When CdZn3Te4 in Pm is calculated with HSEsol, the calculated band gap is 1.9 eV.
We ran HSE06 on BaAu2SnS4 in I222 and found that its calculated band gap is 1.9 eV.
We ran HSEsol on RbMgAs in P4/nmm and found that its calculated band gap is 1.8 eV.
When CsLiBe2O3 in Cm is calculated with HSE06, the calculated band gap is 4.5 eV.
We ran DD-r²SCANH with spin-orbit coupling on Ba2TaO3N in Immm and found that its calculated band gap is 2.3 eV.
We ran r²SCAN+rVV10 on RbNaPtS2 in Cmc21 and found that its calculated band gap is 1.5 eV.
We ran HSE06 on RbCuHfS3 in Cmcm and found that its calculated band gap is 1.6 eV. Measurements on RbCuHfS3 (Cmcm) find a band gap of 1.7 eV (powder, diffuse reflectance).
We ran PBE on NaI in F-43m and found that its calculated band gap is 3.8 eV. As measured, NaI (Fm-3m) has a band gap of 5.9 eV (at an uncertain temperature).
We ran r²SCAN+D4 on N2H3I3 in P21/m and found that its calculated band gap is 0.9 eV.
We ran HSE06 on LuZrNS2 in P21/c and found that its calculated band gap is 2.6 eV.
We ran HSE06 on Au3P3H4 in C2/c and found that its calculated band gap is 2.6 eV.
We ran r2SCAN on Nb2CS MAX phase in P63/mmc and found that its calculated band gap is 0.0 eV. In the lab, Nb2CS (P63/mmc) shows a band gap of 0 eV (a metal, no gap).
When Cs3Rb3Au2(N3)4 in C2/m is calculated with HSE06, the calculated band gap is 1.0 eV.
We ran HSE06 on NaLaW2O8 in I-4 and found that its calculated band gap is 5.7 eV. In the lab, NaLaW2O8 (I41/a) shows an optical gap of 4.07 eV (powder, UV absorption spectroscopy).
We ran HSE06 on AgSi2AsS6 in C2/c and found that its calculated band gap is 1.7 eV.
When hexagonal MnFeP in P-62m is calculated with PBE, the calculated band gap is 0.0 eV.